GFN1-xTB (tight binding) predicts that NbMoS3 (space group P21/m) has a density of states within about 0.2 eV of the Fermi energy of 0.409 states/eV per atom. As measured, unstrained Na2CO3 (C2/m) has a volume of 11.39 Å³/atom (110 K, diffraction). r2SCAN predicts that natrite (disodium carbonate) (-0.75% biaxial strain in the (001) plane) has a V/N of 11.1 Å^3/atom. HSE06@PBE predicts that W3MoSe8 (tungsten molybdenum selenide) (space group #187) (-2% biaxial strain in the (0001) plane) has a calculated energy band gap of 1.27 eV. PET-MAD-S 1.6 (machine-learned potential) gives a 2D sheet of WMoTe4 (tungsten molybdenum telluride) a mean 2D Young's modulus of 74.41 N/m. As measured, unstrained BaZrO3 (Pm-3m) has a volume of 14.73 Å³/atom (diffraction). rigid-ion Morse (force field) predicts that cubic barium zirconium oxide (space group #221) (+0.8% uniaxial strain along [111]) has a V/N of 14.8 Å^3/atom. PBE predicts that Na2TaNbO6 (space group R3) (+2% biaxial strain in the (0001) plane) has a strain component in the direction normal to (0001) of -1.056 %. AM05 predicts that HfTiSi4 (hafnium titanium silicide) (space group #38) (remark: doubtful: it includes the strain energy of another functional's geometry) has a formation energy from the elements of -0.69 eV per atom. PBE predicts that Os2MgZn4Ga (space group R-3m) has a crystal density of 10.45 g/cc, an average nearest-neighbor distance ⟨d_NN⟩ of 2.647 Å, a lattice parameter along the a axis of 4.350 Å, a cell length c of 21.41 Å and a mean distance d_avg of the 8 nearest atoms from the Mg site of 2.655 Å. MACE-MPA-0 (machine-learned potential) gives WTiSi2 (tungsten titanium silicide) (space group #26) (+2% uniaxial strain along [001]) (remark: doubtful: it relaxed to a cell whose proportions differ from the given one's by over 8%) a V/N of 14.2 Å^3/atom. PBE gives Sr2TiRuO6 (strontium titanium ruthenium oxide) (space group #123) (+1.5% biaxial strain in the (001) plane, other dimensions held) a density of states within about 0.2 eV of the Fermi energy of 0.377 states/eV per atom, a strain-induced change in total energy of 6.391 meV/atom and a mean biaxial stress (tension positive) of 5.597 GPa. PBE gives Cu2NCl (space group #5) a density of states within about 0.2 eV of the Fermi energy of 0.415 states/eV per atom and a mean magnitude of the group velocity on the Fermi surface of 3.694 10⁵ m/s. PBE predicts that MnFe2Ni9 intermetallic (space group #164) (+4.5% biaxial strain in the (0001) plane, other dimensions held) has a net magnetization of 1.26 Bohr magnetons per atom. PBEsol predicts that CoNiO2 (cobalt nickel oxide) (space group #10) (-3% biaxial strain in the (010) plane) has a net magnetization of 0.00 Bohr magnetons per atom. PBE gives Ba2InSbO6 (space group #148) (on the lattice of Ba2BiSbO6) a calculated energy band gap of 0.44 eV. PBE gives Na5Sb5P6H2 (space group Cm) a harmonic mean of the directional hole effective masses of 0.728 m_e. PBE+D3(BJ) gives ReSTe (space group P-6m2) (at 6 GPa) a density of states within about 0.2 eV of the Fermi energy of 0.814 states/eV per atom.